DFT results

Heusler Cu2ZrIn was studied in RPBE, where its lattice parameter a equals 6.504 angstrom. As measured, Cu2ZrIn (Fm-3m) has a = 6.37 Å (diffraction).
CaIn (Pm-3m) was studied in RPBE (remark: the lattice has imaginary phonons at 295 K in one or more functionals), where its lattice parameter a equals 3.928 angstrom. In the lab, it shows a = 3.856 Å (CsCl type).
Within r2SCAN+rVV10, SrHfO3 (perovskite) (film orientation (001), biaxial strain +1%, space group Pnma (No. 62), pseudocubic frame with a ≤ b) (remark: not checked against measurements) is found to have a lattice parameter a of 4.116 angstrom, a lattice constant b of 4.116 angstrom, a lattice constant c of 4.047 angstrom, a cell volume per formula unit of 68.57 Å3 and an average cation–anion–cation bond angle between linked octahedra of 158.0 degrees.
tetragonal LuNi2Ge2 (I4/mmm) was studied in GGA-PBEsol, where its lattice parameter a equals 3.9609 angstrom and its lattice constant c equals 9.6825 angstrom.
anatase TiO2 with 6 Sn for Ti in 8 formula units (one quasi-random cell, stress-free, space group C2/m, the ideal anatase cell's axes a ≤ b) was studied in LDA (remark: not checked against measurements), where its lattice parameter a equals 3.891 angstrom, its lattice constant b equals 3.910 angstrom, its lattice constant c equals 10.149 angstrom, its cell volume per formula unit equals 38.60 Å3 and its maximum absolute deviation of the lattice angles α, β, γ from 90° equals 0.2 degrees.
Within r²SCAN, Ce-alloyed polar Pca2₁ HfO2 with Ce on 18.8% of cation sites (zero stress, one Hf26Ce6O64 special quasirandom structure (SQS)) is found to have a lattice parameter a of 5.305 angstrom, a b of 5.121 angstrom and a c of 5.146 angstrom.
Within LDA, the 16-formula-unit anatase TiO2 cell containing 1 Ba_Ti and 2 F_O (lowest-energy configuration in the search, zero-stress geometry, symmetry P-4m2, a ≤ b along the parent anatase axes) (remark: not checked against measurements) is found to have a lattice parameter a of 3.743 angstrom, a lattice constant b of 3.743 angstrom, a lattice constant c of 10.069 angstrom and a cell volume per formula unit of 35.27 Å3.
Within LDA, oxygen-doped wurtzite AlN (12.5% of the anion sites) with 4.17% compensating cation vacancies (supercell of Al46N42O6, σij = 0 for all components) (remark: not checked against measurements) is found to have a lattice parameter a of 3.090 angstrom and a c of 4.924 angstrom.